{"formula": "LaCoO3 (lanthanum cobalt oxide)", "sg": "R-3c, no. 167", "case": "(0001) in-plane biaxial strain of -1%", "measured": "unstrained LaCoO3 (R-3c): density = 7280 kg/m³, or 7.28 g/cm³ (298 K, from lattice constants); unstrained LaCoO3 (rhombohedral perovskite, R-3c): a = 5.379 Å", "xc": "r2SCAN", "unit-cell parameter a [Å]": 5.374, "lattice parameter c [Å]": 13.07, "ρ [g/cc]": 7.494, "mean nearest-neighbour distance [Å]": 2.013, "shortest Co–neighbor distance in the first coordination shell [Å]": 1.917, "longest Co–neighbour distance in the first coordination sphere [Å]": 1.917}
{"formula": "BaPdSb2", "sg": "Cmcm, no. 63", "measured": "a = 4.877, b = 18.583, c = 4.889 Å (X-ray diffraction, on the paper's own axes)", "xc": "r2SCAN", "unit-cell parameter a [Å]": 4.946, "lattice constant b [Å]": 18.64, "lattice parameter c [Å]": 4.941, "ρ [g/cc]": 7.103, "mean nearest-neighbour distance [Å]": 2.933}
{"formula": "La3Ni2S6", "sg": "I4/mmm", "xc": "r2SCAN", "unit-cell parameter a [Å]": 4.638, "lattice parameter c [Å]": 22.45, "ρ [g/cc]": 4.994, "mean nearest-neighbour distance [Å]": 2.567, "shortest Ni–neighbor distance in the first coordination shell [Å]": 2.347, "longest Ni–neighbour distance in the first coordination sphere [Å]": 2.347}
{"formula": "AlAsS2", "sg": "P2/c, no. 13", "case": "under 1.5 GPa", "xc": "r2SCAN", "unit-cell parameter a [Å]": 7.898, "lattice constant b [Å]": 3.391, "lattice parameter c [Å]": 5.886, "ρ [g/cc]": 3.614, "mean nearest-neighbour distance [Å]": 2.393, "shortest As–neighbor distance in the first coordination shell [Å]": 2.511}
{"formula": "AlCuRu", "sg": "Imma, no. 74", "xc": "r2SCAN", "unit-cell parameter a [Å]": 4.645, "lattice constant b [Å]": 5.017, "lattice parameter c [Å]": 6.647, "ρ [g/cc]": 8.217, "mean nearest-neighbour distance [Å]": 2.481, "shortest Ru–neighbor distance in the first coordination shell [Å]": 2.738}
{"formula": "Gd3P6Pd20", "sg": "Fm-3m, no. 225", "xc": "PBE+U", "unit-cell parameter a [Å]": 12.30}
{"formula": "As4Cu2Sr3Zn2", "sg": "P-3m1, no. 164", "xc": "r2SCAN", "unit-cell parameter a [Å]": 4.240, "lattice parameter c [Å]": 15.83, "ρ [g/cc]": 5.529, "mean nearest-neighbour distance [Å]": 2.684, "shortest Zn–neighbor distance in the first coordination shell [Å]": 2.549, "longest Zn–neighbour distance in the first coordination sphere [Å]": 2.589}
{"formula": "HfNbS6V", "sg": "R3, no. 146", "xc": "rev-vdW-DF2", "unit-cell parameter a [Å]": 5.915, "lattice parameter c [Å]": 17.28, "ρ [g/cc]": 4.899, "mean nearest-neighbour distance [Å]": 2.430}
{"formula": "As3Fe2Ti2Zr2", "sg": "Amm2, no. 38", "xc": "r2SCAN", "unit-cell parameter a [Å]": 3.783, "lattice constant b [Å]": 10.95, "lattice parameter c [Å]": 6.657, "ρ [g/cc]": 7.400, "mean nearest-neighbour distance [Å]": 2.523}
{"formula": "Hf3InO", "sg": "Cmcm", "case": "+1.5% biaxial strain in the (001) plane", "xc": "r2SCAN", "unit-cell parameter a [Å]": 3.313, "lattice constant b [Å]": 11.66, "lattice parameter c [Å]": 9.242, "ρ [g/cc]": 12.39, "mean nearest-neighbour distance [Å]": 2.393, "shortest In–neighbor distance in the first coordination shell [Å]": 2.937}
{"formula": "C4H9N7", "sg": "P21/m", "measured": "a = 7.004, b = 7.018, c = 7.719 Å (single crystal, 273.15 K, single-crystal X-ray diffraction, on the paper's own axes)", "xc": "r2SCAN+D3(BJ)", "unit-cell parameter a [Å]": 6.959, "lattice constant b [Å]": 6.680, "lattice parameter c [Å]": 7.628, "ρ [g/cc]": 1.462, "mean nearest-neighbour distance [Å]": 1.133, "angle β between the conventional lattice vectors a and c [deg]": 96.40}
{"formula": "ClISn", "sg": "Pnma, no. 62", "measured": "a = 8.42, b = 4.43, c = 10.04 Å (X-ray diffraction, on the paper's own axes)", "xc": "r2SCAN+rVV10", "unit-cell parameter a [Å]": 8.525, "lattice constant b [Å]": 4.387, "lattice parameter c [Å]": 10.14, "ρ [g/cc]": 4.920, "mean nearest-neighbour distance [Å]": 2.772, "shortest Sn–neighbor distance in the first coordination shell [Å]": 2.619}
{"formula": "C2GeSi7", "sg": "Imm2, no. 44", "xc": "r2SCAN", "unit-cell parameter a [Å]": 3.501, "lattice constant b [Å]": 18.22, "lattice parameter c [Å]": 4.945, "ρ [g/cc]": 3.087, "mean nearest-neighbour distance [Å]": 2.081, "shortest Ge–neighbor distance in the first coordination shell [Å]": 2.306}
{"formula": "Al4AsPSb2", "sg": "Cm, no. 8", "case": "+3% [001] uniaxial strain", "xc": "HSE06", "unit-cell parameter a [Å]": 13.64, "lattice constant b [Å]": 4.110, "lattice parameter c [Å]": 7.412, "ρ [g/cc]": 3.711, "mean nearest-neighbour distance [Å]": 2.486, "shortest As–neighbor distance in the first coordination shell [Å]": 2.478}
{"formula": "L12 TiPd3", "sg": "Pm-3m", "case": "-3.6% uniaxial strain along [111]", "measured": "unstrained TiPd3 (Pm-3m): a = 3.82 Å (diffraction)", "xc": "r2SCAN", "unit-cell parameter a [Å]": 3.879, "ρ [g/cc]": 10.46, "mean nearest-neighbour distance [Å]": 2.700, "shortest Ti–neighbor distance in the first coordination shell [Å]": 2.700, "longest Ti–neighbour distance in the first coordination sphere [Å]": 2.785, "mean strain normal to the load axis [%]": 1.040}
{"formula": "BiLuO2", "sg": "R-3m, no. 166", "xc": "r2SCAN", "unit-cell parameter a [Å]": 3.435, "lattice parameter c [Å]": 20.72, "ρ [g/cc]": 9.786, "mean nearest-neighbour distance [Å]": 2.285, "shortest O–neighbor distance in the first coordination shell [Å]": 2.250, "longest O–neighbour distance in the first coordination sphere [Å]": 2.390}
{"formula": "AuNiPtZn", "sg": "P4/mmm, no. 123", "case": "FM", "xc": "r2SCAN", "unit-cell parameter a [Å]": 3.951, "lattice parameter c [Å]": 7.270, "ρ [g/cc]": 15.11, "mean nearest-neighbour distance [Å]": 2.656}
{"formula": "Cr2Cu2SbS6", "sg": "C2/m", "case": "spins parallel", "xc": "PBEsol", "unit-cell parameter a [Å]": 6.257, "lattice constant b [Å]": 10.76, "lattice parameter c [Å]": 7.076, "ρ [g/cc]": 3.974, "mean nearest-neighbour distance [Å]": 2.232}
{"formula": "N2NbTa", "sg": "Imm2, no. 44", "case": "(001) in-plane biaxial strain of +0.8%", "xc": "r2SCAN", "unit-cell parameter a [Å]": 2.970, "lattice constant b [Å]": 5.812, "lattice parameter c [Å]": 5.081, "ρ [g/cc]": 11.43, "mean nearest-neighbour distance [Å]": 2.232, "shortest N–neighbor distance in the first coordination shell [Å]": 2.231}
{"formula": "Br6Cs2KV", "sg": "Fm-3m, no. 225", "case": "FM", "xc": "r2SCAN", "unit-cell parameter a [Å]": 11.31, "ρ [g/cc]": 3.839, "mean nearest-neighbour distance [Å]": 2.894}
{"formula": "Ga3LaNi", "sg": "I4mm, no. 107", "case": "+0.75% [001] uniaxial strain", "xc": "r2SCAN", "unit-cell parameter a [Å]": 4.264, "lattice parameter c [Å]": 10.30, "ρ [g/cc]": 7.212, "mean nearest-neighbour distance [Å]": 2.542, "shortest Ga–neighbor distance in the first coordination shell [Å]": 2.372, "longest Ga–neighbour distance in the first coordination sphere [Å]": 2.404}
{"formula": "O8Sr3Ta2", "sg": "R-3m, no. 166", "xc": "r2SCAN", "unit-cell parameter a [Å]": 5.949, "lattice parameter c [Å]": 20.13, "ρ [g/cc]": 6.078, "mean nearest-neighbour distance [Å]": 1.993, "shortest O–neighbor distance in the first coordination shell [Å]": 1.838, "longest O–neighbour distance in the first coordination sphere [Å]": 1.859}
{"formula": "InMg2Rh", "sg": "Cmcm, no. 63", "xc": "r2SCAN", "unit-cell parameter a [Å]": 5.846, "lattice constant b [Å]": 10.27, "lattice parameter c [Å]": 4.702, "ρ [g/cc]": 6.266, "mean nearest-neighbour distance [Å]": 2.819, "shortest Mg–neighbor distance in the first coordination shell [Å]": 2.780}
{"formula": "InOTi3", "sg": "Cmcm, no. 63", "xc": "r2SCAN", "unit-cell parameter a [Å]": 3.060, "lattice constant b [Å]": 11.09, "lattice parameter c [Å]": 8.801, "ρ [g/cc]": 6.102, "mean nearest-neighbour distance [Å]": 2.231}